First-principles data

formula, symmetry, system, method, remark, result, measured
orthorhombic La3Li2Sn2, Immm, in the La3Zn2Sn2 lattice, vdW-DF, -, calculated energy gap 0.00 eV, -
chalcopyrite silver indium diselenide, -, -, HSE, -, volume per atom 28.2 Å³/atom, volume 27.00 Å³/atom (diffraction)
Ca2Ti2As2OCl2, I4/mmm, +0.75% biaxial strain in the (001) plane, GGA-PBEsol, -, lattice parameter a 4.158 Å; unit cell dimension c 19.52 Å; ρ 4.061 g/cc; avg. NN distance r_NN 2.502 Å; min. As–1NN distance 2.715 Å; largest As–ligand distance in the first coordination shell 2.715 Å, -
hexagonal SrV2Al9, P6/mmm, -, GGA-PBEsol, -, volume per atom 17.1 Å³/atom, -
AlB2-type chromium diboride, -, -1.5% (0001) biaxial strain, BEEF-vdW, -, magnetic moment 0.37 Bohr magnetons per atom, -
Cu2Al3, P-3m1, +1.6% uniaxial strain along [1-100], HSE12, -, density of states within about 0.2 eV of the Fermi energy 0.173 states/eV per atom, -
Ti3Co2Cu2, I4/mmm, at 3 GPa, GGA-PBEsol, doubtful, density of states within about 0.2 eV of the Fermi energy 0.794 states/eV per atom, -
rhombohedral Pd2Fe2Co3, R3m, -, r²SCAN, -, volume per atom 12.5 Å³/atom, -
orthorhombic Fr3RbCu4, Pmmm, -, PET-MAD-S 1.6 (machine-learned potential), without LO-TO splitting, highest-frequency Γ mode without LO–TO splitting 74 1/cm, -
monoclinic Ni3Co4Ag, Cm, -, PBEsol+DMFT, -, calculated energy gap 0.00 eV, -
monoclinic Au2HgSiS3Te, Cm, -, GGA-PBEsol, -, E_form -0.17 eV atom⁻¹, -
Pb7STe6, R-3m, -, OFR2, doubtful: it includes the strain energy of another functional's geometry, E_form -0.48 eV atom⁻¹, -